- B1 indium mononitride: GFN1-xTB (tight binding) VRH shear modulus G 71.52 GPa, aggregate Young's modulus Y (VRH) 179.8 GPa, C11 285.9 GPa, C12 41.80 GPa, C44 49.25 GPa, VRH Poisson's ratio 0.257
- Fe3Pd5 [Pm]: EAM (force field) VRH shear modulus G 54.16 GPa, aggregate Young's modulus Y (VRH) 147.4 GPa, VRH Poisson's ratio 0.360, polycrystalline longitudinal elastic wave velocity vl 4.840 km/s, transverse acoustic velocity vT in polycrystalline form 2.260 km/s, Debye temperature from elastic constants 316.6 K
- tiemannite (mercury(II) selenide): LDA VRH shear modulus G 14.81 GPa, aggregate Young's modulus Y (VRH) 40.94 GPa, C11 68.07 GPa, C12 52.74 GPa, C44 22.97 GPa, VRH Poisson's ratio 0.382 [measured: shear modulus 14.8 GPa (isotropic average of measured elastic constants), C11 69 GPa (0 K, 10 MHz ultrasonic pulse-echo), C12 43.1 GPa (at 300 K, by pulse-echo sound-velocity measurements), C44 22 GPa (single crystal, 298 K), Poisson's ratio 0.361 (isotropic average of measured elastic constants)]
- cubic PbTiO3 [Pm-3m], started as Pm-3m: PBE VRH shear modulus G 91.02 GPa, aggregate Young's modulus Y (VRH) 232.2 GPa, E − E(P4mm) 41.22 meV atom⁻¹, VRH Poisson's ratio 0.276, polycrystalline longitudinal elastic wave velocity vl 6.041 km/s [measured: PbTiO3 (P4mm): Young's modulus 81 GPa (298 K); PbTiO3 (perovskite, P4mm): Poisson's ratio 0.2 (ceramic, approximate)]
- CNNbTa [No. 174]: MACE-MPA-0 (machine-learned potential) VRH shear modulus G 77.46 GPa, aggregate Young's modulus Y (VRH) 212.2 GPa, C11 340.9 GPa, C12 234.8 GPa, C13 195.6 GPa, C33 535.0 GPa
- wurtzite gallium mononitride: PET-MAD-S 1.6 (machine-learned potential) VRH shear modulus G 109.4 GPa, aggregate Young's modulus Y (VRH) 275.1 GPa, C11 348.1 GPa, C12 126.2 GPa, C13 91.92 GPa, C33 381.6 GPa [measured: shear modulus 120 GPa (isotropic average), Young's modulus 308 GPa (single crystal), C11 377 GPa (wurtzite, single crystal, 300 K, ultrasound resonance), C12 145 GPa (single crystal, 300 K), C13 106 GPa (single crystal, 300 K), C33 398 GPa (single crystal, 300 K)]
- MnFe2 [C2/m]: MEAM (force field) (remark: doubtful) VRH shear modulus G 40.91 GPa, aggregate Young's modulus Y (VRH) 113.1 GPa, VRH Poisson's ratio 0.382, polycrystalline longitudinal elastic wave velocity vl 5.274 km/s, transverse acoustic velocity vT in polycrystalline form 2.305 km/s, Debye temperature from elastic constants 338.7 K
- TaSi2C3 [P3m1]: PET-MAD-S 1.6 (machine-learned potential) VRH shear modulus G 127.6 GPa, aggregate Young's modulus Y (VRH) 317.9 GPa, C11 407.2 GPa, C12 89.97 GPa, C13 106.5 GPa, C33 461.3 GPa
- AlBe2Hf2Sb [No. 187]: PET-OMAD-S (machine-learned potential) VRH shear modulus G 62.59 GPa, aggregate Young's modulus Y (VRH) 158.2 GPa, C11 196.7 GPa, C12 72.72 GPa, C13 88.38 GPa, C33 129.2 GPa
- GeMg2O6Si [No. 146]: MACE-MPA-0 (machine-learned potential) VRH shear modulus G 105.6 GPa, aggregate Young's modulus Y (VRH) 263.9 GPa, C11 372.1 GPa, C12 131.5 GPa, C13 70.46 GPa, C33 309.6 GPa
- IK2MnP [No. 46]: MACE-MPA-0 (machine-learned potential) (remark: not the ground state) VRH shear modulus G 6.04 GPa, aggregate Young's modulus Y (VRH) 16.33 GPa, VRH Poisson's ratio 0.351, polycrystalline longitudinal elastic wave velocity vl 3.009 km/s, transverse acoustic velocity vT in polycrystalline form 1.441 km/s, Debye temperature from elastic constants 150.1 K
- O4SiSn [No. 113]: rigid-ion Morse (force field) VRH shear modulus G 122.0 GPa, aggregate Young's modulus Y (VRH) 314.7 GPa, C11 377.4 GPa, C12 169.2 GPa, C13 160.6 GPa, C33 535.3 GPa
- CHfNTi [No. 123]: PET-OMAD-S (machine-learned potential) VRH shear modulus G 176.2 GPa, aggregate Young's modulus Y (VRH) 429.1 GPa, C11 500.4 GPa, C12 188.7 GPa, C13 94.57 GPa, C33 527.7 GPa
- AlBi2FeO6 [C2/m]: PET-OMat-S (machine-learned potential) VRH shear modulus G 65.06 GPa, aggregate Young's modulus Y (VRH) 165.2 GPa
- GaInSb2 [No. 156], in the unit cell of InAlSb2: PET-OMat-S (machine-learned potential) VRH shear modulus G 21.03 GPa, aggregate Young's modulus Y (VRH) 53.60 GPa, C11 68.74 GPa, C12 28.33 GPa, C13 19.62 GPa, C33 83.79 GPa
- Bi3SbTe6 [R-3m]: PET-OMat-S+D3(BJ) (machine-learned potential) VRH shear modulus G 16.97 GPa, aggregate Young's modulus Y (VRH) 44.37 GPa, frequency of the highest optical mode at Γ in the computed cell 148.5 cm⁻¹, ΔE relative to the Pm configuration -0.072 meV atom⁻¹